DFT (r2SCAN) predicts that Ag5Sn (C2, monoclinic) has a min. optical phonon freq. at Γ (imag. as negative) of 63.97 cm-1.

DFT (r2SCAN) predicts that Ag2Cl6PbSr (R-3, rhombohedral) (+1.5% strain along [1-100], no Poisson relaxation) has a calculated minimum direct energy gap of 3.879 eV.

SevenNet-l3i5 (machine-learned potential) gives Co2FeSb (I4/mmm, tetragonal) a min. optical phonon freq. at Γ (imag. as negative) of 126.3 cm-1.

DFT (LDA) predicts that Mo2Nb3 (I4/mmm, tetragonal) has a volume per atom of 16.2 A^3/atom.

DFT (r2SCAN) gives B6Nb2W (R-3m, rhombohedral) an average DOS within approximately ±0.2 eV of the Fermi level of 0.395 states/eV per atom.

hybrid DFT (HSE06) predicts that AgAlLaY (F-43m, cubic) has a volume per atom of 26.5 A^3/atom.

DFT (PBEsol) predicts that BiNaSr (F-43m, cubic) (remark: doubtful) has a harmonic mean of the directional hole effective masses of 2.914 m0.

DFT (r2SCAN) predicts that Al6NbV (P4/mmm, tetragonal) has a ΔE_f of -0.41 eV per atom.

MACE-MPA-0 (machine-learned potential) predicts that Hf2Ti2P (P-3m1) has a min. optical phonon freq. at Γ (imag. as negative) of 83.28 cm-1.

hybrid DFT (HSE06) predicts that CdHg3Rh2 (Cmmm, orthorhombic) has a bulk elastic modulus of 118 GPa.

hybrid DFT (HSE06) gives Cl2HK3 (P-3m1, trigonal) (+1.5% strain along [11-20], no Poisson relaxation) a calculated minimum direct energy gap of 5.237 eV.

DFT (PBEsol) gives Mg2TaN3 (C2/c) a volume per atom of 12.2 A^3/atom.

DFT (PBEsol) predicts that MoNb7 (I4/mmm, tetragonal) has a unit-cell edge length a of 4.587 angstrom, a c of 13.06 angstrom, a ρ_calc of 9.019 g cm⁻³ and an average nearest-neighbour interatomic distance of 2.806 angstrom.

hybrid DFT (HSE06) predicts that AuCuAg (P3m1) has a ΔE_f of 0.00 eV per atom.

r2SCAN+D3(BJ) gives WMoS3Te (P3m1) (on the lattice of WVS3Te) an average nearest-neighbour interatomic distance of 2.465 angstrom and an avg. NN distance at the Mo site (6 neighbors) of 2.425 angstrom.

DFT (PBEsol) gives Na2TiCrSe4 (P2/m) a net magnetic moment μ of 0.50 μB/atom.

Experimentally, unstrained InSb (zincblende, F-43m) has a highest zone-centre phonon of 179.6 cm⁻¹ (300 K, polarized micro-Raman). DFT (r2SCAN) gives zinc-blende InSb (F-43m) (-2% uniaxial strain along [110]) (remark: without LO-TO splitting) a highest phonon wavenumber at q = 0 (without LO–TO splitting) of 177 cm-1.

Experiment gives unstrained AlNi3 (Cu3Au type, Pm-3m) a band gap of 0 eV (a metal, no gap). hybrid DFT (HSE06) gives γ′-AlNi3 (+3.6% (110) biaxial strain, out-of-plane dimension fixed) a calculated bandgap of 0.00 eV.

HSE06+BSE predicts that BaI6K2Sr (R3, rhombohedral) (under biaxial strain of -1.5% in the (0001) plane) has a RI at 589 nm (incl. excitons) of 2.001.

DFT (r2SCAN) gives Be3HgS2Se2 (Pmm2, orthorhombic) (under biaxial strain of +0.8% in the (001) plane) a unit-cell edge length a of 3.676 angstrom, a lattice parameter b of 3.710 angstrom, a c of 10.83 angstrom, a ρ_calc of 5.058 g cm⁻³, an average nearest-neighbour interatomic distance of 2.228 angstrom and a d_min(Se–first shell) of 2.230 angstrom.

CHGNet 0.3.0 (machine-learned potential) predicts that Ni5Al3 (Cmmm) (remark: doubtful: it relaxed to a cell whose proportions differ from the given one's by over 8%) has a volume per atom of 11.6 A^3/atom.

SevenNet-0 (machine-learned potential) gives AlCuSSe (Cc, monoclinic) a bulk elastic modulus of 68 GPa.

In the lab, Na2O (Fm-3m) shows a formation enthalpy of -414.22 kJ/mol (298.15 K). DFT (LDA) gives Na2O (Pnma) (remark: doubtful: it includes the strain energy of another functional's geometry) a ΔE_f of -1.35 eV per atom.

r2SCAN+rVV10 gives AlB3N4 (Pm) (-1.5% uniaxial strain along [001]) a volume per atom of 7.4 A^3/atom.